* Bi3InSe6 (space group R3m): optB88-vdW lowest optical phonon frequency at Γ (imaginary shown as negative) 18.29 cm^-1
* InNiVBr6 (space group P312): HSE06 (remark: not the ground state) density of electronic states g(E) within roughly 0.2 eV on either side of the Fermi level 0.037 states/eV per atom, spin polarisation in the vicinity of the Fermi level -44.10 %, highest spin magnetic moment among all atomic sites 2.627 μ_B
* SrMg2Cu (space group R3m), on the lattice of SrMg2Pt: r2SCAN mean nearest-neighbour distance 2.846 angstrom, average of the 7 shortest interatomic distances from the Cu site 2.818 angstrom
* BeCd3Te4 (space group P3m1): PBEsol computed direct gap E_g,dir 0.966 eV
* Zr5Zn (space group P-62m): optB86b-vdW enthalpy of formation -0.03 eV per atom
* CuScSe2 (space group I-42d): HSE06 computed band-gap energy 2.16 eV
* Te4Bi3AsSe2 (space group Cm): PET-OMat-S+D3(BJ) (machine-learned potential) mean atomic volume 30.3 Å³/atom
* ordered ZrTa0.5Nb0.5Ge (space group Immm): HISS computed band-gap energy 0.00 eV
* K2AuH (space group R-3m): HSE06 computed band-gap energy 2.66 eV
* Ta3MoV2C6 (space group P4mm): PET-OMat-S (machine-learned potential) enthalpy of formation -0.43 eV per atom
* Ti2TaAl5 (space group I4/mmm): PBEsol mean atomic volume 15.7 Å³/atom
* SnMo3S6Te2 (space group P3m1): rVV10 mean atomic volume 21.5 Å³/atom
* Nb6SbAl (space group Pm-3): TASK density of electronic states g(E) within roughly 0.2 eV on either side of the Fermi level 1.190 states/eV per atom
* IrPtGe (space group F-43m): AM05+SOC density of electronic states g(E) within roughly 0.2 eV on either side of the Fermi level 0.347 states/eV per atom, mean Fermi velocity ⟨v_F⟩ 8.559 10⁵ m/s
* ordered Cd0.5Zn0.5Se0.5Te0.5 (space group I2_12_12_1), at 6 gigapascals: HSE06 (remark: without LO-TO splitting) highest Γ-point phonon frequency 235 cm^-1
* MgMoBr6 (space group R-3): r2SCAN C13 18.32 GPa, C33 61.04 GPa, C44 20.79 GPa, highest spin magnetic moment among all atomic sites 1.751 μ_B, VRH Poisson's ratio 0.229, polycrystalline P-wave velocity 3.394 km/s
* Ru2NiAl3 (space group Cmmm), in the Ru2PtAl3 lattice: HISS+SOC computed band-gap energy 0.00 eV
* LaScO3 (space group P-6m2): WC hole effective mass (harmonic mean over directions) 1.518 m0
* HfSiC2 (space group P6_3mc): PBEsol (remark: without LO-TO splitting) highest Γ-point phonon frequency 838 cm^-1
* zircon-type HfSiO4, under biaxial strain of +3% in the (001) plane, other dimensions fixed: PBEsol (remark: without LO-TO splitting) highest Γ-point phonon frequency 944 cm^-1; vs measured: unstrained HfSiO4 (I41/amd): highest zone-centre phonon = 1022 cm⁻¹ (powder, Raman spectroscopy)
* FePdCu2 (space group P4mm), +2% uniaxial strain along [100], other dimensions held: MACE-MPA-0 (machine-learned potential) (remark: without LO-TO splitting) highest Γ-point phonon frequency 219 cm^-1
* Al2HfO5 (space group C2/c): SevenNet-0 (machine-learned potential) mean atomic volume 10.4 Å³/atom
* RhSn2 (space group I4/mcm), (110) biaxial strain, ε = +3%: HSE06 density of electronic states g(E) within roughly 0.2 eV on either side of the Fermi level 0.317 states/eV per atom, E(ε) − E(0) 23.45 meV per atom, half-trace of the in-plane stress tensor (compression negative) 5.973 GPa
* Ti2NbMo5 (space group C2/m): PBEsol density of electronic states g(E) within roughly 0.2 eV on either side of the Fermi level 0.961 states/eV per atom, isotropic shear modulus μ (Hill approximation) 70.75 GPa, Young's modulus (Voigt–Reuss–Hill average) 191.8 GPa, VRH Poisson's ratio 0.356, polycrystalline P-wave velocity 5.952 km/s, transverse wave speed c_T in a polycrystalline solid 2.816 km/s